DFT results

Ta3Ge4Si2 in C222 was studied in SCAN, where its D(E) averaged from about 0.4 eV below to about 0.4 eV above E_F equals 0.308 states/eV per atom.
Within PBEsol+D3(BJ), monoclinic Sb₂SSeTe in No. 6 (remark: doubtful: the gap is so narrow that the bands may be crossed or inverted) is found to have a computed E_g (direct) of 0.306 eV.
Within HSE06@PBE, a sheet of SnSiS2Se2 (remark: doubtful) is found to have an electron affinity χ of 5.73 eV.
the rhombohedral InGaO₃ (0001) surface in No. 148 (t_film = 4.7 Å) was studied in PBE+D3, where its electron affinity χ equals 4.00 eV.
the δ′-Ti₂N (1 1 0) surface (t_film = 4.4 Å) was studied in DFT-PBEsol, where its average nearest-neighbor distance ⟨d_NN⟩ equals 1.953 Å, its film thickness (nucleus to nucleus) equals 2.826 Å and its closest atom–atom distance equals 1.916 Å.
Within optB86b-vdW, the neutral Sbᵢ defect in triclinic MnSb₂Se₄ in No. 2 (28 atoms per supercell) (remark: not the ground state; doubtful: the cell, or its vacuum, may be too small for this result) is found to have a D(E) averaged from about 0.4 eV below to about 0.4 eV above E_F of 0.177 states/eV per atom and a DOS spin polarization near E_F of 52.07 %.
Measurements on Pt2Si (I4/mmm) find a formation enthalpy of -190 kJ/mol, or -0.64 eV/atom (298.15 K, calorimetry). Within DFT-PBE, tetragonal Pt₂Si in No. 139 is found to have a heat of formation of -0.72 eV atom⁻¹.
The neutral V(Zr) defect in tetragonal ordered Hf₀.₅Zr₀.₅O₂ in No. 115 (24 atoms per supercell) was studied in DFT-PBEsol, where its net magnetic moment of the simulation cell (spin only) equals 4 μ_B and its maximum spin magnetic moment on a single atom equals 0.692 μ_B.